With MACE-MPA-0 (machine-learned potential), we obtain for tetragonal LiAgB2Te4 in #82 (remark: doubtful: it relaxed to a cell whose proportions differ from the given one's by over 8%) an elastic constant C44 of 8.92 GPa, a Hill-averaged Poisson ratio of 0.439, a longitudinal wave velocity of the polycrystalline aggregate of 2.707 km/s, a shear sound speed (polycrystalline) of 0.894 km/s and an elastic Debye temperature θ_D of 104.8 K. Calculations on Zr4CO3 in P2/m with DFT-LDA yield a N(E) within ~0.2 eV of E_F of 0.340 states/eV per atom. Calculations on orthorhombic CaMgSi3 in #31 with HSE06 hybrid DFT (remark: doubtful: it includes the strain energy of another functional's geometry) yield a ΔH_f of -0.07 eV per atom. Calculations on monoclinic AlGaSTe2 in #9 with optB88-vdW (remark: doubtful: it includes the strain energy of another functional's geometry) yield a ΔH_f of -0.59 eV per atom. With GFN1-xTB (tight binding), we obtain for tetragonal Pd7In in #139 (+3% [100] uniaxial strain) a lowest ω_opt(Γ) (< 0 if imaginary) of 71.04 cm^-1. Calculations on rhombohedral BeZn4SSe4 in #160 with r2SCAN meta-GGA yield a low-frequency dielectric constant of 9.0. With r2SCAN meta-GGA, we obtain for orthorhombic Cu2In in #63 (ε_biax = +1% in the (001) plane) a N(E) within ~0.2 eV of E_F of 0.268 states/eV per atom, an E_strained − E_unstrained of 0.777 meV per atom and an average in-plane stress (σ_xx + σ_yy)/2 (tensile > 0) of 0.895 GPa. Measurements on ZnO (P63mc) find a volume of 11.90 Å³/atom (293 K, diffraction). With DFT-LDA, we obtain for rock-salt ZnO in Fm-3m a volume per atom of 9.4 Å³ per atom. Calculations on monoclinic InGaAl4P2As4 in #8 with DFT (PBEsol) yield a computed energy band gap of 1.40 eV. Calculations on AlBN2 in Pmc21 (-0.5% biaxial strain in the (001) plane) with r²SCANh yield a computed energy band gap of 5.56 eV. With HSE06 hybrid DFT, we obtain for orthorhombic Sc3NiCu2 in #65 (ε_biax = -1.5% in the (001) plane) a N(E) within ~0.2 eV of E_F of 0.518 states/eV per atom and an average in-plane stress (σ_xx + σ_yy)/2 (tensile > 0) of -2.373 GPa. Calculations on hexagonal YCu2Ga3 in #191 with AM05 yield a N(E) within ~0.2 eV of E_F of 0.272 states/eV per atom. Calculations on rhombohedral Tl2Ga2S3Se in #160 with SevenNet-l3i5+D3(BJ) (machine-learned potential) yield a ΔH_f of -0.38 eV per atom. With DFT (PBEsol), we obtain for hexagonal Ni3AuSn2 in #191 (in the Ni3InSn2 lattice) a (ρλ)_ab of 20.37 10⁻¹⁶ Ω m² and a ρλ figure of merit for c-axis transport of 9.510 10⁻¹⁶ Ω m². Calculations on orthorhombic Ga6PSb5 in #25 with r2SCAN meta-GGA yield a ΔH_f of -0.25 eV per atom. With r2SCAN meta-GGA, we obtain for monoclinic Rb2SnCd2Te4 in #12 a length of lattice vector a of 17.25 Å, a length of lattice vector b of 4.661 Å, a unit cell dimension c of 8.754 Å, a density of 5.125 g/cc, a mean NN distance of 3.067 Å and a conventional unit-cell parameter β of 109.3 deg. With DFT-LDA, we obtain for tetragonal Mg2GeSiAs4 in #82 (remark: doubtful) an average electron effective mass of 0.10 m₀. Calculations on NbTi2 in Fd-3m (on the lattice of NbV2) with r²SCAN+rVV10 yield a N(E) within ~0.2 eV of E_F of 1.766 states/eV per atom. With vdW-DF-cx, we obtain for orthorhombic Hf3GeO8 in #47 a ΔH_f of -3.27 eV per atom. Calculations on CoAu5 in Cmmm with LDA+SOC (remark: not the ground state) yield a net magnetic moment μ of 0.28 μB per atom. Calculations on orthorhombic PtAlO4 in #65 with HSEsol yield a N(E) within ~0.2 eV of E_F of 0.320 states/eV per atom. With PET-MAD-S 1.6 (machine-learned potential), we obtain for monoclinic TlGaCl2F4 in #12 a ΔH_f of -1.95 eV per atom. Calculations on monoclinic CsKSb2O4 in #5 with r²SCAN+rVV10 yield a computed energy band gap of 2.60 eV. With DFT (PBEsol), we obtain for tetragonal HfSnO4 in #141 a lowest ω_opt(Γ) (< 0 if imaginary) of 54.06 cm^-1. With r²SCANh, we obtain for tetragonal Si5C4Ge in #82 a volume per atom of 12.0 Å³ per atom. With HSE06 hybrid DFT, we obtain for chalcopyrite ZnSnAs2 in I-42d (-0.5% biaxial strain in the (001) plane) (remark: without LO-TO splitting) a highest phonon wavenumber at q = 0 (without LO–TO splitting) of 238 cm^-1. Calculations on CuAu-ordered GaAlAs2 with DD-PBE0 yield a computed energy band gap of 1.57 eV. With SevenNet-l3i5 (machine-learned potential), we obtain for hexagonal ZrOsSn in #189 a ΔH_f of -0.25 eV per atom. Calculations on Na4SeS3 in P3m1 with HSE06 hybrid DFT yield a ΔH_f of -0.92 eV per atom. Calculations on tetragonal RhCo5 in #123 (in the RhCu5 lattice) with PBEsol+DMFT yield a maximum long-time d-shell magnetic moment in the paramagnetic phase of 1.057 μ_B, a maximum instantaneous local moment of a d shell of 1.723 μ_B and a mass enhancement m*/m of 2.841. With HSE06 hybrid DFT, we obtain for Sc6Cu4AlIn in I4/mmm a computed energy band gap of 0.00 eV. With DFT (PBEsol), we obtain for trigonal Zn3Cd3SeTe5 in #156 a ΔH_f of -0.38 eV per atom.